At the PET-MAD-S 1.6+D3(BJ) (machine-learned potential) level, rhombohedral Ag2TeBr6 (R-3) shows a ΔE_f of -0.61 eV per atom.
At the BEEF-vdW level, tetragonal Ca3MgCu2 intermetallic (P4/mmm) shows an electronic DOS in a window of about ±0.2 eV centered on the Fermi energy of 0.861 states/eV per atom, a shear modulus (VRH average) of 13.72 GPa, a modulus of elasticity (Hill average) of 35.48 GPa, an elastic constant C11 of 49.81 GPa, an elastic constant C12 of 14.76 GPa and an elastic constant C13 of 23.07 GPa.
At the r2SCAN+SOC level, rhombohedral ordered YTe0.5Se0.5 (R3m) (+1.5% uniaxial strain along [11-20], other dimensions held) shows an electronic DOS in a window of about ±0.2 eV centered on the Fermi energy of 0.180 states/eV per atom.
At the SevenNet-l3i5 (machine-learned potential) level, rhombohedral Ca2Ag3Sn intermetallic (R-3m) shows a lowest zone-center optical phonon frequency (negative if imaginary) of 33.62 cm⁻¹.
According to DFT-LDA, ilmenite-type cadmium metastannate (remark: without LO-TO splitting) has a highest optical phonon frequency at Γ of 612 cm⁻¹.
According to rev-vdW-DF2, Hf3Se2S3Te (P1) has a ΔE_f of -1.50 eV per atom.
At the DFT-LDA level, tetragonal K2GaF5 (potassium gallium fluoride) (P4/mmm) shows a mean atomic volume of 15.5 Å³/atom.
According to r2SCAN meta-GGA, Au4Al3 (I4/mmm) has a lowest zone-center optical phonon frequency (negative if imaginary) of 38.47 cm⁻¹.
According to r2SCAN meta-GGA, tetragonal Fe4HfSi3 (iron hafnium silicide) (P4/mmm) (-2% biaxial strain in the (001) plane) (remark: doubtful: the average over energy may be far from the value at the Fermi level itself, and can even change the other way) has an electronic DOS in a window of about ±0.2 eV centered on the Fermi energy of 0.282 states/eV per atom.
According to WC, tetragonal ZnCdGeSe4 (I-4) has a calculated E_gap of 1.40 eV.
According to DFT-LDA, tetragonal In2GaAlP4 (indium gallium aluminum phosphide) (P-4m2) has a ΔE_f of -0.34 eV per atom.
At the DFT (PBEsol) level, tetragonal AuAg4 intermetallic (I4/m) (at 2.5 GPa) (remark: without LO-TO splitting) shows a highest optical phonon frequency at Γ of 167 cm⁻¹.
According to HSE06 hybrid DFT, monoclinic SrTiF5 (strontium titanium fluoride) (C2/c) has a ρ_calc of 3.282 g/cc, an average nearest-neighbor distance ⟨d_NN⟩ of 2.021 Å, a lattice parameter a of 9.447 Å, a cell parameter along the b axis of 6.844 Å, a lattice constant c of 7.945 Å and a lattice angle β of the conventional cell of 114.8 deg.
At the optB86b-vdW level, CoAsO4 (C2/m) (at 2 GPa) shows a calculated E_gap of 1.18 eV.
At the r2SCAN meta-GGA level, orthorhombic Pd3Cu intermetallic (Pmm2) shows a lowest zone-center optical phonon frequency (negative if imaginary) of 75.18 cm⁻¹.
According to HSE12s, rhombohedral InAl3PSb3 (R3m) has a calculated E_gap of 0.98 eV.
According to PET-OMat-S (machine-learned potential), tetragonal MgYZn2Al intermetallic (I-4m2) has a mean atomic volume of 19.8 Å³/atom.
At the HSE06 hybrid DFT level, B7NP6 (I-4m2) (-3.6% uniaxial strain along [001]) shows a calculated lowest direct band-gap energy E_dir of 1.097 eV, an E(ε) − E(0) of 15.88 meV/atom and a uniaxial stress (tension positive) of -12.94 GPa.
At the GFN1-xTB (tight binding) level, rhombohedral GeBi2SeTe3 (R3m) (+2.4% biaxial strain in the (11-20) plane) shows an E(ε) − E(0) of 8.209 meV/atom and a mean in-plane stress σ_∥ (positive = tensile) of 1.910 GPa.
According to r2SCAN meta-GGA, tetragonal TlGa2AlAs4 (thallium gallium aluminum arsenide) (I-42m) (remark: without LO-TO splitting) has a highest optical phonon frequency at Γ of 370 cm⁻¹.
At the MS-PBEl level, tetragonal Ba4SbTe2I (I4/mmm) shows a ΔE_f of -1.70 eV per atom.
According to DFT-LDA, orthorhombic Nb5W intermetallic (Cmmm) has an electronic DOS in a window of about ±0.2 eV centered on the Fermi energy of 1.267 states/eV per atom.
Experiment gives ZnSe (F-43m) a volume of 22.55 Å³/atom (diffraction). According to r2SCAN+SOC, ZnSe (P63/mmc) has a mean atomic volume of 19.0 Å³/atom.
At the HSE06 hybrid DFT level, Sr3ZnO (Pm-3m) shows an incompressibility of 37 GPa.